{"compound": "L12 TiIr3", "system": "+1% (001) biaxial strain", "experimental value": "unstrained TiIr3 (Pm-3m): volume = 14.36 Å³/atom (diffraction)", "method": "SevenNet-0 (machine-learned potential)", "volume [Å³/atom]": 14.6}
{"compound": "SrMgZn2H8", "space_group": "Cmmm", "method": "r2SCAN", "mean electron effective mass [m_e]": 0.32}
{"compound": "NaGdSe2", "space_group": "R-3m", "method": "HSE06", "net magnetic moment [μB/atom]": 1.75}
{"compound": "hcp Co", "space_group": "P63/mmc", "method": "LDA", "remark": "doubtful", "mean Fermi velocity [10⁵ m/s]": 3.629}
{"compound": "Sc3GaAl2N6", "space_group": "P-3m1", "method": "r2SCAN", "hole mass (harmonic mean over directions) [m_e]": 0.668}
{"compound": "scheelite-type LuVO4", "space_group": "I41/a", "system": "+0.5% (110) biaxial strain", "method": "r2SCAN", "static dielectric constant": 16.0}
{"compound": "TiNi2", "space_group": "Cmcm", "method": "MEAM (force field)", "remark": "doubtful: it relaxed to a cell whose proportions differ from the given one's by over 8%", "volume [Å³/atom]": 12.8}
{"compound": "HfMoN2", "space_group": "Pmma", "method": "r2SCAN", "density of states within about 0.2 eV of the Fermi level [states/eV per atom]": 0.239}
{"compound": "Ta4CO", "space_group": "C2/m", "method": "GAM", "density of states within about 0.2 eV of the Fermi level [states/eV per atom]": 0.459}
{"compound": "IrGe2", "space_group": "I4/mcm", "method": "LAK", "volume [Å³/atom]": 16.3}
{"compound": "half-Heusler CuMgBi", "space_group": "F-43m", "system": "under an applied pressure of 3 GPa", "method": "CHGNet 0.3.0 (machine-learned potential)", "remark": "without LO-TO splitting", "highest zone-center phonon frequency [cm-1]": 150}
{"compound": "Rb2NaCaF6", "space_group": "Fm-3m", "system": "under an applied pressure of 6 GPa", "method": "r2SCAN", "lowest optical phonon at the zone centre (negative if imaginary) [cm⁻¹]": -43.46}
{"compound": "KCuI2", "space_group": "I-42d", "method": "HSE06", "volume [Å³/atom]": 37.3}
{"compound": "Sc2ZrAg3", "space_group": "P4/mmm", "method": "HSE06", "remark": "doubtful: it includes the strain energy of another functional's geometry", "formation energy [eV/atom]": -0.15}
{"compound": "SrPb4Se5", "space_group": "Immm", "method": "r2SCAN+rVV10+SOC", "formation energy [eV/atom]": -0.93}
{"compound": "RhCu", "space_group": "Pm-3m", "method": "HSE06", "net magnetic moment [μB/atom]": 0.62}
{"compound": "GeO2", "space_group": "P21/c", "experimental value": "GeO2 (rutile, P42/mnm): band gap = 4.68 eV", "method": "DD-r2SCANH", "calculated band gap [eV]": 8.05}
{"compound": "W2GeP", "space_group": "Cmm2", "method": "PBEsol", "calculated band gap [eV]": 0.00}
{"compound": "Li4RaSb2", "space_group": "R-3m", "system": "-1% biaxial strain in the (0001) plane", "method": "revTPSS", "volume [Å³/atom]": 25.1}
{"compound": "Y2MnFe3Al4C2", "space_group": "Fmmm", "method": "r2SCAN", "remark": "without LO-TO splitting", "highest zone-center phonon frequency [cm-1]": 707}
{"compound": "HfZrRh2As2", "space_group": "R3m", "method": "PET-MAD-S 1.6+D3(BJ) (machine-learned potential)", "elastic constant C44 [GPa]": 51.60, "Poisson's ratio (Hill average)": 0.336, "longitudinal speed of sound in a polycrystal [km/s]": 4.972, "transverse speed of sound in a polycrystal [km/s]": 2.471, "elastic Debye temperature [K]": 313.0}
{"compound": "BaCuP", "space_group": "P-6m2", "method": "AM05", "remark": "without LO-TO splitting", "highest zone-center phonon frequency [cm-1]": 261}
{"compound": "Sc2S2Te", "space_group": "Immm", "system": "+1.5% (100) biaxial strain", "method": "LDA", "energy relative to the unstrained cell [meV/atom]": 4.096, "mean in-plane stress, positive in tension [GPa]": 1.953}
{"compound": "BaAgP", "space_group": "P-6m2", "method": "M06", "calculated band gap [eV]": 1.38}